Within r2SCAN, La3Ni2Si3(041) surface in Cmcm, No. 63 (no spin) is found to have a surface energy γ of 1.06 J m-2.

Within r2SCAN, Lu16Bi15AuO48 in R3, No. 146 is found to have an incompressibility of 76 GPa.

Dy2HfO5 in P-1, No. 2 was studied in r2SCAN, where its ΔHf equals -3.89 eV atom⁻¹.

Within r2SCANh, CaZn7Te8O32 in C2 is found to have a ΔHf of -1.33 eV atom⁻¹.

Na2HfO3 (sodium hafnate) in C2/m, No. 12 was studied in G₀W₀@r2SCAN (with r2SCAN's spin-orbit coupling added), where its theoretical minimum direct band gap (G0W0+SOC) equals 7.32 eV and its theoretical G0W0+SOC direct–fundamental gap difference equals 0.00 eV.

Within r2SCAN+rVV10, Ti5Si3 (pentatitanium trisilicide) in P63/mcm, No. 193 is found to have a volume per atom of 15.2 Å^3/atom. Experiment gives it a volume of 15.57 Å³/atom (diffraction).

The (20-1) surface of Nb2VC2 in C2/m was studied in PBEsol, where its WF equals 4.01 eV.

TaW3B4(111) surface in Pmm2, No. 25 was studied in r2SCAN, where its N2 adsorption energy using the regularized-restored SCAN (r²SCAN) functional equals -0.78 eV.